{"formula": "Sc2AlGa", "sg": "Amm2", "xc": "DFT-r2SCAN", "mean atomic volume [Å3/atom]": 20}
{"formula": "Re1 Rh2", "sg": "Cmcm", "case": "at p = 7.5 GPa", "xc": "DFT-PBEsol", "mean atomic volume [Å3/atom]": 13}
{"formula": "Hf2AuC", "sg": "R3m", "xc": "rev-vdW-DF2", "mean atomic volume [Å3/atom]": 16}
{"formula": "Al3 La1 Sc2", "sg": "P4/mmm", "xc": "DFT (LDA)", "mean atomic volume [Å3/atom]": 21}
{"formula": "W", "sg": "Im3̄m", "case": "[111] axis strained uniaxially by +1%", "observed": "unstrained W (Im-3m): volume 15.85 Å³/atom (diffraction)", "xc": "r2SCAN+rVV10", "mean atomic volume [Å3/atom]": 16}
{"formula": "rutile-type ZrO₂", "observed": "ZrO2 (P21/c): volume 11.70 Å³/atom (diffraction)", "xc": "PET-MAD-S 1.6 (machine-learned potential)", "mean atomic volume [Å3/atom]": 13}
{"formula": "Cu1 O2 Rb1", "sg": "Cmcm", "observed": "volume 19.50 Å³/atom (diffraction)", "xc": "WC", "mean atomic volume [Å3/atom]": 19}
{"formula": "Li1 Te2 V1", "sg": "P6₃/mmc", "xc": "SCAN0", "mean atomic volume [Å3/atom]": 21}
{"formula": "NbCo2B2", "sg": "I4/mmm", "xc": "DFT-PBEsol", "mean atomic volume [Å3/atom]": 9}
{"formula": "Al3 N7 Sc4", "sg": "R3m", "xc": "DFT-r2SCAN", "mean atomic volume [Å3/atom]": 10}
{"formula": "Ba5MgS6", "sg": "C2/m", "xc": "r2SCAN+D3(BJ)-ATM", "mean atomic volume [Å3/atom]": 30}
{"formula": "Hf2 Se3 Ta1 Te3", "sg": "P3m1", "case": "under biaxial strain of -3% in the (0001) plane", "xc": "optB88-vdW", "mean atomic volume [Å3/atom]": 26}
{"formula": "Ca2 I1 O6 Tl1", "sg": "R3", "xc": "MACE-MPA-0 (machine-learned potential)", "mean atomic volume [Å3/atom]": 16}
{"formula": "Cs4 H4 S1 Se2 Te1", "sg": "Cm", "xc": "DFT-HSE06", "mean atomic volume [Å3/atom]": 36}
{"formula": "Ag2 Al3 Sr1", "sg": "P6/mmm", "xc": "DFT-PBEsol", "mean atomic volume [Å3/atom]": 20}
{"formula": "In2GaAlAs4", "sg": "P3m1", "xc": "GFN1-xTB (tight binding)", "mean atomic volume [Å3/atom]": 25}